Calculated properties

TaSi2C3 [Cmc2_1], (110) slab, 14.7 Å slab | DFT (PBEsol) | calculated band-gap energy: 0.00 eV
HfTiMnRh, (110)-oriented film, thickness ≈ 9 Å, Co substituted for the outermost Mn | DFT (PBEsol) | calculated band-gap energy: 0.00 eV
Fe13Si2 [C2/m], (001) slab, 14.0 Å slab | hybrid DFT (HSE06) | calculated band-gap energy: 0.00 eV
Cs2AgBiI5Br [I4mm] | MS2 | calculated band-gap energy: 0.89 eV
KHBr2 [I4/mcm], (100) surface, 7.3 Å film | HISS+SOC | calculated band-gap energy: 6.17 eV
SrSeO3 [P21/m], (100) surface, 4.2 Å film | hybrid DFT (HSE06) | calculated band-gap energy: 5.43 eV
HfZrN [P3m1] | r²SCAN+SOC | calculated band-gap energy: 0.00 eV
HfTaGe [P4/nmm] | rev-vdW-DF2 | calculated band-gap energy: 0.00 eV
Fe2Ga2S5 [P6_3/mmc], 2D form, 1 ML | hybrid DFT (HSE06) (remark: not the ground state; doubtful) | calculated band-gap energy: 1.40 eV
orthorhombic calcium tin oxide, (100) slab, 11.4 Å slab | hybrid DFT (HSE06) | calculated band-gap energy: 3.24 eV [measured: bulk CaSnO3 (Pnma): optical gap = 4.44 eV (at an unstated temperature)]
EuGa4 [I4/mmm], (100) surface, 6.5 Å film | HISS | calculated band-gap energy: 0.00 eV
Pd5CuGa6 [Cmmm], (010) slab, 19.5 Å slab | HISS | calculated band-gap energy: 0.00 eV
LiTaRuSi [F-43m], (110) slab, 14.8 Å slab | vdW-DF-cx | calculated band-gap energy: 0.00 eV
HfZrTiS2Se4 [P-1] | BEEF-vdW | calculated band-gap energy: 0.19 eV
YScVAsO8 [I-4m2] | hybrid DFT (HSE06) | calculated band-gap energy: 5.09 eV
Al4PSb3 [Cm] | DFT-LDA | calculated band-gap energy: 0.25 eV